First-principles data

ZrGeSiN4 in Cm was studied in PET-OMat-S+D3(BJ) (machine-learned potential), where its lowest optical phonon at the zone centre (negative if imaginary) equals 27.28 cm⁻¹.
hexagonal SrPtAs in P6$_{3}$/mmc (uniaxial strain ε = -2.4% along [1$\bar{1}$00]) was studied in DFT-PBE (remark: without LO-TO splitting), where its highest zone-center phonon equals 217 cm⁻¹.
delafossite AuAlO$_{2}$ in R$\bar{3}$m was studied in MACE-MPA-0 (machine-learned potential), where its volume equals 11.5 Å³ per atom.
cubic perovskite LaAlO$_{3}$ (+1.5% biaxial strain parallel to (111)) was studied in DFT-PBEsol (remark: without LO-TO splitting), where its highest zone-center phonon equals 666 cm⁻¹.
Within PW91, rhombohedral Ag$_{2}$BiPO$_{6}$ in R3 (uniaxial strain ε = -1.2% along [0001]) is found to have a computed band gap of 0.00 eV.
Within DFT-PBEsol, hexagonal Rb$_{3}$Sb is found to have a volume of 47.6 Å³ per atom.
Within SevenNet-l3i5 (machine-learned potential), monoclinic ordered Y$_{3}$In$_{0.5}$Ga$_{0.5}$N$_{4}$ in C2/m (remark: without LO-TO splitting) is found to have a highest zone-center phonon of 575 cm⁻¹.
rhombohedral Nb$_{3}$N$_{2}$ in R$\bar{3}$m (+3% biaxial strain parallel to (0001)) was studied in DFT-PBE, where its lattice constant a equals 3.208 Å, its lattice constant c equals 21.85 Å, its density equals 7.848 g/cm³, its mean distance to the nearest neighbour equals 2.195 Å, its shortest distance from Nb to its first shell of neighbours equals 2.182 Å and its longest distance from Nb to its first shell of neighbours equals 2.245 Å.
Within DFT-PBE, B2 AlIr (at the lattice parameters of AlCu) (remark: doubtful) is found to have a density of states within about 0.2 eV of the Fermi level of 0.268 states/eV per atom.
monoclinic Hf$_{3}$Co$_{4}$Ni$_{2}$Si$_{6}$ in C2/m was studied in DFT-PBE (remark: doubtful: it includes the strain energy of another functional's geometry), where its energy relative to the F222 order equals -3.040 meV/atom.
rhombohedral Hf$_{5}$Al$_{2}$C$_{3}$ in R$\bar{3}$m (-1.2% biaxial strain parallel to (0001)) was studied in DFT-PBE, where its computed band gap equals 0.00 eV.
Within revPBE, a two-dimensional (2D) nanosheet of WV$_{2}$S$_{6}$ is found to have a magnetic moment of 0.10 μB per atom.
orthorhombic NaCoO$_{2}$ in Pmmn (uniaxial strain ε = +1% along [001]) was studied in MACE-MPA-0+D3(BJ) (machine-learned potential), where its energy relative to the unstrained cell equals 0.497 meV/atom and its uniaxial stress, positive in tension equals 1.506 GPa.
monoclinic Zn$_{4}$SbB$_{3}$O$_{10}$ in Cm (uniaxial strain ε = +1% along [100]) was studied in DFT-PBE, where its lattice constant a equals 8.081 Å, its lattice constant b equals 16.35 Å, its lattice constant c equals 3.396 Å, its density equals 4.420 g/cm³, its mean distance to the nearest neighbour equals 1.587 Å and its shortest distance from B to its first shell of neighbours equals 1.376 Å.
Sr2CrReO6 in Fm-3m was studied in DFT-PBE (remark: doubtful: it includes the strain energy of another functional's geometry), where its formation energy equals -2.20 eV per atom.
Within DFT (LDA), Nb2SSe3 in P-6m2 (remark: doubtful: it includes the strain energy of another functional's geometry) is found to have a formation energy of -0.98 eV per atom.
Within DFT-PBEsol, cubic Rh$_{2}$Sb in Fm$\bar{3}$m is found to have a bulk modulus of 183 GPa.
Within revPBE+D3(BJ), a two-dimensional (2D) nanosheet of PTeAsSe$_{2}$ (remark: doubtful: the gap is so narrow that the bands may be crossed or inverted) is found to have a computed band gap of 0.06 eV.
tetragonal ordered Hf$_{0.5}$Zr$_{0.5}$SiO$_{4}$ in I$\bar{4}$m2 (uniaxial strain ε = -0.8% along [100]) was studied in HSE06@PBE, where its computed band gap equals 7.01 eV.
Within DFT-PBE, ZrNbC2 in R-3m (+1.5% uniaxial strain along [0001]) is found to have a density of states at the Fermi level of 0.343 states/eV per atom, a mean Fermi velocity of 6.602 10⁵ m/s, an energy relative to the unstrained cell of 3.365 meV/atom and a uniaxial stress, positive in tension of 6.224 GPa.
Within DFT-PBE, W3NbS6Se2 in P3m1 (remark: doubtful: it includes the strain energy of another functional's geometry) is found to have a formation energy of -0.81 eV per atom.
Within DFT-PBE, tetragonal GeO$_{2}$ in I$\bar{4}$m2 is found to have a volume of 17.6 Å³ per atom. When GeO2 (P42/mnm) is measured, the volume is 9.26 Å³/atom (diffraction).
AlB2P3 in Cmc21 (at 16 GPa) was studied in DFT-PBE, where its volume equals 12.8 Å³ per atom.
orthorhombic GeSc$_{2}$Se$_{2}$Te$_{2}$ in Imm2 (uniaxial strain ε = -1.2% along [001]) was studied in PET-OMAD-S (machine-learned potential), where its energy relative to the unstrained cell equals 1.566 meV/atom and its uniaxial stress, positive in tension equals -1.652 GPa.